DFT results

HSE run on AgGaSn2P4 (I-4) finished: computed Eg = 0.85 eV
r²SCAN run on PdPtZn2 (P4/mmm) finished: ρ = 12.80 g/cm³, signed distance to the hull of all other phases (positive above) = 9 meV per atom, cohesive energy = 3.80 eV per atom, total density of states (TDOS) at EF = 0.19 per eV per atom
GGA-PBEsol run on Ca2Ta2O6F(331) surface (Fd-3m) finished: surface energy γ = 0.74 J/m^2
HSE run on HZO (HfZrO4) (Pc) finished: net magnetic moment μ = 0.00 μ_B/atom
Boltzmann equation in PET-MAD, on a structure that the potential relaxed and DFT didn't run on AgInSi2As4 (I-4), temperature: 300, grain: 50 finished: Tr(κL)/3 at 300 K (BTE, ML interatomic potential) = 4.50 W/(m K), largest principal value of the lattice thermal conductivity tensor at 300 K (machine learning interatomic potential, phonon BTE) = 4.81 W/(m K), smallest principal value of the MLIP-based BTE lattice thermal conductivity tensor at 300 K = 3.88 W/(m K), max-to-min anisotropy ratio of the phonon thermal conductivity at 300 K from BTE calculations with a machine-learned force field = 1.24, direction-averaged LTC in the isotopically pure limit at 300 K (MLP-based phonon BTE) = 4.52 W/(m K), MLIP-predicted mean relative line width of the phonon modes at 300 K from the Peierls-Boltzmann equation = 1.31 %
GGA-PBEsol run on Zr4CoNi (I422) finished: ΔHf = -0.32 eV per atom
r²SCAN+U run on V2Mo2O11 (P1) finished: ρ = 3.89 g/cm³, signed distance to the hull of all other phases (positive above) = 43 meV per atom
r²SCAN run on CoZn2Sn (P4_2/mnm) finished: ρ = 7.54 g/cm³, signed distance to the hull of all other phases (positive above) = 136 meV per atom, cohesive energy = 2.62 eV per atom, total density of states (TDOS) at EF = 0.19 per eV per atom
r²SCAN+rVV10 run on KSrBi (Pnma) finished: bulk elastic modulus = 20 GPa
r²SCAN run on LuCuO2 (Pnma) finished: mean atomic volume = 13.1 Å^3/atom
HSE run on Li5Si2B12 (Amm2) finished: computed minimum direct band gap = 0.33 eV
r²SCAN+rVV10 run on BaPt3Zn2(201) surface (Cmmm) finished: surface energy γ = 1.28 J/m^2
r²SCAN+U run on TbBiV2W2O12 (P2_1) finished: ρ = 7.95 g/cm³, signed distance to the hull of all other phases (positive above) = 2 meV per atom
r²SCAN+rVV10 run on CaZrTiN3 (P3m1) finished: ΔHf = -1.82 eV per atom
r²SCAN run on orthorhombic BeSiN2 (Pna21) finished: mean atomic volume = 8.3 Å^3/atom [measured: volume = 8.36 Å³/atom (diffraction)]
r²SCAN run on Ti4TaNb2C2N5 (R-3m) finished: ρ = 7.60 g/cm³, signed distance to the hull of all other phases (positive above) = 52 meV per atom, cohesive energy = 7.07 eV per atom, total density of states (TDOS) at EF = 0.39 per eV per atom